- Al1 V2 in Cmcm, +2% equibiaxial strain in (010): HSE min. optical phonon freq. at Γ (imag. as negative) -131.7 cm-1
- F4 Pb1 Sr1 in R-3m: r²SCAN enthalpy of formation -3.42 eV per atom
- Lu2 Mg1 O6 Sn1 in R-3: r2SCAN+D3(BJ) (remark: doubtful) reciprocal of the direction-averaged inverse hole effective mass 1.957 m0
- B4 Co4 Mn1 Ni3 in Amm2: SevenNet-0 (machine-learned potential) K0 226 GPa
- cobalt monoboride (CoB) in Pnma, +1.6% equibiaxial strain in (001): DFT-LDA average DOS within approximately ±0.2 eV of the Fermi level 0.250 states/eV per atom
- Pt1 Ru1 W2 in I4/mmm: GGA-PBEsol average DOS within approximately ±0.2 eV of the Fermi level 0.455 states/eV per atom, average Fermi velocity 6.859 10⁵ m/s, polycrystalline shear modulus in the Voigt-Reuss-Hill approximation 178.4 GPa, Young's modulus (Voigt–Reuss–Hill average) 454.3 GPa, C11 469.4 GPa, C12 312.0 GPa
- Ge1 Na1 P1 in P6₃mc: GGA-PBEsol static dielectric constant κ 15.2
- Al6 Hf1 Zn3 Zr2 in C2/m: GGA-PBEsol polycrystalline longitudinal sound velocity 6.082 km s⁻¹, aggregate shear-wave velocity VS 3.715 km s⁻¹, ΘD (elastic) 481.2 K
- ordered Ag₂S₀.₅Se₀.₅ in P4mm: SCAN+rVV10 reciprocal of the direction-averaged inverse hole effective mass 0.352 m0
- Cl5 F3 Pd2 in Cm, -2.4% equibiaxial strain in (001): PBE0 calculated bandgap 2.03 eV
- BaMg2O3 in Immm, at 12 GPa: DD-r2SCANH calculated smallest direct gap 6.470 eV
- As3 Sc6 Se2 Te1 in C2/m: mBEEF average DOS within approximately ±0.4 eV of the Fermi level 0.442 states/eV per atom
- Y4Al3GaO12 in P-1: HSE mass density 5.606 g/cm3, mean nearest-neighbour (NN) spacing 1.973 Å, cell length a 5.187 Å, lattice constant b 5.383 Å, lattice constant c 7.407 Å, Ga–neighbour distance averaged over the 6 closest atoms 1.971 Å
- AgAlSiO4 in I-4: MACE-MPA-0 (machine-learned potential) enthalpy of formation -2.45 eV per atom
- Cd1 Mg2 Ru1 in Imm2: GGA-PBEsol min. optical phonon freq. at Γ (imag. as negative) 93.52 cm-1, total EPC strength λ 0.286, electron mean free path at room temperature 8.447 nm
- Heusler MnFe₂Si: MVS magnetization M 1.67 μ_B/atom; vs observed: saturation moment per atom 0.65 μB (magnetization)